Simulation summary

Q: What does GLLB-SC give for Ge4SSe2Te (space group Pm) (+0.5% biaxial strain in the (001) plane)?
A: The theoretical bandgap energy is 1.23 eV.

Q: What does DFT (PBEsol) give for LuTaO₄ (space group P4̄m2)?
A: The theoretical bandgap energy is 1.98 eV.

Task: estimate the DFT (PBEsol) result for TiWAgCu2 (space group I4mm).
Answer: theoretical bandgap energy 0.00 eV

Task: estimate the r2SCAN+rVV10 result for W2Se3S (space group Cm).
Answer: theoretical bandgap energy 1.13 eV

Q: What does DFT (PBE) give for tetragonal CaTiO₃ (space group I4/mcm) (ε_biax = -2.4% in the (001) plane)?
A: The theoretical bandgap energy is 2.27 eV.
Measurements on unstrained CaTiO3 (Pnma) find a band gap of 3.51 eV (powder, 295 K, UV-vis).

Task: estimate the DFT (PBE) result for AgSi₂ (space group I4/mcm) (using the CuSi₂ cell parameters).
Answer: theoretical bandgap energy 0.00 eV

Task: estimate the LAK result for wurtzite AlN.
Answer: theoretical bandgap energy 5.36 eV
Experiment gives it a band gap of 6.1 eV (wurtzite, 0 K).

Q: What does GFN1-xTB (tight binding) give for alpha-Si₃N₄ (shear strain of +3.6% between the [0001] and [11̄00] directions)?
A: The theoretical bandgap energy is 4.72 eV.
In the lab, unstrained Si3N4 (P31c) shows an optical gap of 5.6 eV (powder, diffuse reflectance edge).